Formula  Space group  System  Method  Remark  Calculated lowest direct bandgap [eV]  observed
(110) Nowotny–Juza ZnLiP surface  -  18.3 Å thick layer  PBE0@PBE  -  2.827  -
HfZrO4  Pc  (010) surface, 5.0 Å film  BLYP  -  3.542  -
(11-20) rhombohedral LaRbS2 surface  R-3m  8.5 Å thick layer  HSE06  -  3.476  -
(110) chalcopyrite GaCuSe2 surface  -  5.9 Å thick layer  PBE  -  0.981  bulk GaCuSe2 (I-42d): band gap = 1.6 eV
GaAlS3  Cc  (010) surface, 6.4 Å film  HSE06@PBE  -  3.285  -
(11-20) A-type Sc2O3 surface  -  10.1 Å thick layer  r2SCAN  -  3.531  bulk Sc2O3 (Ia-3): band gap = 6.3 eV
CuPt-ordered InAlP2  R3m  (11-20) surface, 4.0 Å film  r2SCAN  -  2.489  Al0.5In0.5P (alloy, F-43m): smallest direct gap = 2.61 eV (film, 6e+17 carriers per cm³, p-type cladding layer in laser structure, photoreflectance)
(0001) β-Sn3N4 surface  P6_3/m  6.9 Å thick layer  LDA  doubtful: the cells may differ in a second way, such as a distortion that only some of them made, so their differences needn't come from the stated change  0.243  bulk Sn3N4 (Fd-3m): band gap = 1.6 eV (powder, soft X-ray absorption and emission spectroscopy)
(100) orthorhombic AlGaInSb3 surface  Imm2  8.9 Å thick layer  HSE06@PBE  -  1.165  -
Al4P2AsSb  R3m  (11-20) surface, 10.1 Å film  HSE06  -  1.491  -
CsCNS  Pnma  (100) surface, 4.0 Å film  PBEsol  -  4.361  -
(110) monoclinic Si surface  C2/m  13.9-Å-thick slab passivated with hydrogen  HSE06@PBE  -  2.002  bulk Si (phase not stated): smallest direct gap = 3.4 eV (4 K)
V2O5  -  (010) slab, around 12 angstroms thick, outermost oxygen swapped out for sulfur  r2SCAN+rVV10  -  1.488  -
monoclinic ordered WSe1.5S0.5  Cm  -  HSE06@PBE  -  1.789  -
monoclinic ordered W0.25Mo0.75O3  Cm  -  LDA  -  2.057  -
rhombohedral ordered InSe0.5S0.5  R3m  -  PBE+D3(BJ)  -  0.552  -
thortveitite-type V2Cd2O7  -  -  PBE  -  2.666  -
trigonal ordered Ga0.5Al0.5Te  P3m1  -  PBE+D3  -  1.091  -
ordered Mg0.8Zn0.2O  -  (100) slab, approximately 9 Å thick, {211} in cubic notation  HSE06  -  1.215  -
(110) cubic C surface  Fd-3m  5.0-Å-thick slab passivated with hydrogen  non-SCC DFTB+LJ (tight binding)  -  8.947  bulk C (diamond, Fd-3m): smallest direct gap = 7.3 eV (298 K)
rhombohedral RuZrN2  R-3m  -  PBE  -  0.696  -
tetragonal LiSbO2  P4mm  two-dimensional crystal, 4-layer slab  HSE06@PBE  -  2.553  -
MgCdS2  P3m1  (11-20) surface, 8.2 Å film  PBE  -  2.470  -
(101) tetragonal GaNaTe2 surface  I4/mcm  10.4 Å thick layer  HSE06@PBE  -  1.709  -